We ran HSE06@PBE on a 2D form of MgSnS2 (uniaxially strained by +4% along a shortest lattice vector, transverse dimensions unchanged) and found that its calculated VBM–CBM gap is 2.03 eV.

When RuPdSi4 (space group R-3m) (+1% biaxial strain in the (0001) plane, other dimensions held) is calculated with DFT-PBE, the calculated VBM–CBM gap is 0.00 eV.

We ran PW91 on BaF2 (space group Fm-3m) (cell parameters taken from SrF2) and found that its calculated VBM–CBM gap is 7.62 eV. In experiments on unstrained BaF2 (cubic fluorite, Fm-3m), the band gap is 11.0 eV.

We ran HSE06@PBE on ZnCdSe2 (space group R3m) and found that its calculated VBM–CBM gap is 1.58 eV. When ZnCdSe2 (alloy, F-43m) is measured, the band gap is 2.1 eV (experimental value quoted from Adachi's 2009 compilation).

We ran DFT-r2SCAN on Ru4CSi3 (space group R3) (remark: doubtful: the gap is so narrow that the bands may be crossed or inverted) and found that its calculated VBM–CBM gap is 0.09 eV.

When α-CsPbI3 (space group Pm-3m) is calculated with PBE0@PBE, the calculated VBM–CBM gap is 2.62 eV.

We ran DFT-PBEsol on HfZr3Se8 (space group C2/m) (-1.2% [100] uniaxial strain) (remark: doubtful: the gap is so narrow that the bands may be crossed or inverted) and found that its calculated VBM–CBM gap is 0.02 eV.

We ran HSE06+D3(BJ) on CuAsBr4 (space group C2/m) and found that its calculated VBM–CBM gap is 1.45 eV.

We ran revTPSS on hcp Ta and found that its calculated VBM–CBM gap is 0.00 eV. When Ta (phase not stated) is measured, the band gap is 0 eV (a metal, no gap).

When V2Mo2O11 (space group R-3m) is calculated with LDA+U, the calculated VBM–CBM gap is 0.80 eV.

When TaMoS4 (space group P-6m2) (ε_biax = -3.6% in the (0001) plane, all other strains zero) is calculated with DFT-PBE, the calculated VBM–CBM gap is 0.00 eV.

We ran DFT-PBE on AgCd2CCl (space group Pmm2) (P4mm order) (remark: doubtful: it relaxed to a cell whose proportions differ from the given one's by over 8%) and found that its calculated VBM–CBM gap is 0.97 eV.

When ScGaN2 (space group P3m1) (cell parameters taken from ScInN2) is calculated with GW (G0W0 from PBE), the calculated VBM–CBM gap is 2.14 eV.

When GeSiO4 (space group P2_1) (cell parameters taken from SnSiO4) is calculated with DFT-PBE, the calculated VBM–CBM gap is 3.91 eV.

We ran PBEsol+D3 on InGaN2 (space group P3m1) and found that its calculated VBM–CBM gap is 0.34 eV. Measurements on In0.5Ga0.5N (alloy, wurtzite, P63mc) find a band gap of 1.75 eV (film, 295 K, optical absorption).

When rutile TiO2 (space group P42/mnm) is calculated with DFT-PBEsol, the calculated VBM–CBM gap is 1.83 eV. In the lab, it shows a band gap of 3.03 eV (rutile).